Computed values

According to GGA-PBEsol, AlSc2N3 in Immm has a frequency of the lowest Γ-point optical mode (negative values denote imaginary frequencies) of 125.0 1/cm.
According to r2SCAN+SOC, BaNiPF in P4/nmm (-1.6% biaxial strain in the (001) plane) has a density of states within about 0.2 eV of the Fermi energy of 0.389 states/eV per atom, a strain energy of 3.071 meV/atom and an average in-plane normal stress (+ tensile, − compressive) of -1.809 GPa.
At the HSE level, PbSn2Si5 in P-42m (ε_[001] = -0.75%, uniaxial) shows a frequency of the lowest Γ-point optical mode (negative values denote imaginary frequencies) of 60.87 1/cm.
At the r²SCAN level, BiSbIn2O6 in Pmn21 (remark: doubtful) shows a direction-averaged hole mass mh (harmonic mean) of 3.471 m₀.
According to r2SCAN+SOC, Be3Zn3Se5Te in P3m1 has a conduction-band effective mass of 0.18 m₀.
According to WC, Na3As in Pm-3m (remark: doubtful: the gap is so narrow that the bands may be inverted) has a conduction-band effective mass of 0.15 m₀.
According to rVV10, Hg6SeS5 in P1 has a maximum zone-centre phonon frequency ω_max of the modelled cell of 315.9 1/cm and a ΔE_mix vs. P3221 HgSe and P3221 HgS of 3.197 meV/atom.
At the EV93 level, SnMgBr6 in R-3 (biaxially strained by +1.5% in the (0001) plane) shows a calculated VBM–CBM gap of 1.5 eV.
According to GGA-PBEsol, In2Al3As3Bi2 in R3m has an enthalpy of formation of -0.1 eV per atom.
According to r²SCAN, ZnCo2TiGe2 in P-3m1 has an enthalpy of formation of -0.2 eV per atom.
At the r2SCAN+D3(BJ) level, PtNb2S4Se2 in P3m1 shows a density of states within about 0.2 eV of the Fermi energy of 0.485 states/eV per atom.
At the mBEEF level, Co9TiTa2 in P-3m1 (+3% (0001) biaxial strain, out-of-plane dimension fixed) shows a calculated VBM–CBM gap of 0.0 eV.
According to r²SCAN, InHf2C MAX phase has a volume per atom of 18 Å³ per atom.
According to HSE, PtIrNiNb in Pmmm has an aggregate shear-wave velocity VS of 2.976 km s⁻¹ and an elastic-constant Debye temperature TD of 409.0 K.
At the HSE level, AuAgPt2 in P2/m (biaxially strained by +2% in the (001) plane) shows a density of states within about 0.2 eV of the Fermi energy of 0.353 states/eV per atom, a mean Fermi speed of 7.949 10⁵ m/s and an average in-plane normal stress (+ tensile, − compressive) of 5.113 GPa.
According to PET-OMAD-S (machine-learned potential), Au8TiZr in P4/m has an incompressibility of 163 GPa.
At the revPBE0 level, RhLi3O4 in Cmmm (+2% (010) biaxial strain, out-of-plane dimension fixed) shows a magnetic moment per atom of 0.0 μB per atom.
According to HSE, Na3Rb2CsAs2 in R-3m has an enthalpy of formation of -0.4 eV per atom.
At the OFR2 level, CdSnZn2Te4 in C2/m (remark: doubtful: it includes the strain energy of another functional's geometry) shows an enthalpy of formation of -0.3 eV per atom.
According to r2SCAN+D3(BJ), PtZrS3Te in P3m1 (+1% (0001) biaxial strain, out-of-plane dimension fixed) has a strain energy of 2.430 meV/atom and an average in-plane normal stress (+ tensile, − compressive) of 1.685 GPa.
At the GGA-PBEsol level, Ag2CaGe2 in I4/mmm shows an enthalpy of formation of -0.3 eV per atom.
At the GGA-PBEsol level, MgAuCu2 in I-4m2 shows an enthalpy of formation of -0.2 eV per atom.
According to HSE, Cu2SiS3 in Cmc21 (+2% uniaxial strain along [100], other dimensions held) has a calculated VBM–CBM gap of 2.5 eV. Experimentally, unstrained Cu2SiS3 (Cc) has a band gap of 2.56 eV (powder).
At the r2SCAN+rVV10 level, B4 MgSe (biaxially strained by -4.5% in the (10-10) plane) shows a strain energy of 23.53 meV/atom and an average in-plane normal stress (+ tensile, − compressive) of -3.116 GPa.
At the HSE level, CuBa in P63/mmc shows a volume per atom of 37 Å³ per atom.
At the GGA-PBEsol level, Al2PAs in I-42d shows a frequency of the lowest Γ-point optical mode (negative values denote imaginary frequencies) of 105.6 1/cm, an average high-frequency dielectric constant of 8.927 and a directionally averaged long-wavelength refractive index of 2.988.
At the HSE level, BaAsO3 in R3m shows a volume per atom of 18 Å³ per atom.
According to r2SCAN+D3(BJ), Ba2CdO3 in C2/c has a conduction-band effective mass of 0.43 m₀.
According to HSE, WFe3Si2 in P4/mmm has a density of states within about 0.4 eV of the Fermi energy of 0.276 states/eV per atom.
At the r²SCAN level, Zn3PbTeSe3 in Pm shows a calculated VBM–CBM gap of 1.3 eV.
At the MACE-MPA-0 (machine-learned potential) level, Cu2MgSiSTe3 in Cm shows a frequency of the lowest Γ-point optical mode (negative values denote imaginary frequencies) of 53.84 1/cm.
At the GGA-PBEsol level, TaPd5 in C2/m shows an incompressibility of 222 GPa.